Calculated properties

Compound & Space group & System & Method & Remark & EA [eV] & experiment \\
\hline
Ga2Al2GeO8(001) slab & C2/m, no. 12 & film thickness 7.6 Å & DFT (PBEsol) & - & 5.42 & - \\
ScSbSTe2 & - & 2D slab & HSE06 hybrid DFT & doubtful & 3.17 & - \\
CeO2 (cerium(IV) oxide) & I4_1/amd, no. 141 & (100) surface, film thickness 4.2 Å & DFT-LDA & - & 4.00 & CeO2 (Fm-3m): electron affinity = 4 eV (from conduction band minimum versus vacuum) \\
InSb (indium(III) antimonide) & - & (110) surface, film thickness 14.1 Å & WC & - & 4.17 & electron affinity = 4.59 eV (single crystal, (110) face, photoelectric threshold minus gap) \\
wurtzite indium(III) arsenide(11-20) slab & P6_3mc, no. 186 & film thickness 4.4 Å & DFT (PBE) & - & 3.50 & InAs (F-43m): electron affinity = 4.9 eV \\
KGdOSe & R3m & (11-20) surface, 5.8 Å film & DFT (PBE) & - & 2.48 & - \\
alpha-disodium disulfide(10-10) slab & P-62m, no. 189 & film thickness 4.4 Å & HSE06 hybrid DFT & - & 1.88 & - \\
ordered Cs0.5Na0.5F(11-20) slab & R-3m, no. 166 & film thickness 5.7 Å & HSEsol & - & 0.96 & - \\
SrCl2 (strontium dichloride) & Pnnm, no. 58 & (100) surface, film thickness 16.5 Å & HSE06@PBE & - & 2.15 & - \\
AgLiCl2(10-10) slab & R-3m, no. 166 & film thickness 6.4 Å & DFT (PBE) & - & 4.61 & - \\
YAlO3 (yttrium monoaluminate) & R-3c, no. 167 & (11-20) surface, film thickness 8.0 Å & DFT (PBE) & - & 2.50 & - \\
ordered PbS0.75Se0.25(11-20) slab & R-3m, no. 166 & film thickness 6.4 Å & DFT (PBE) & - & 4.24 & - \\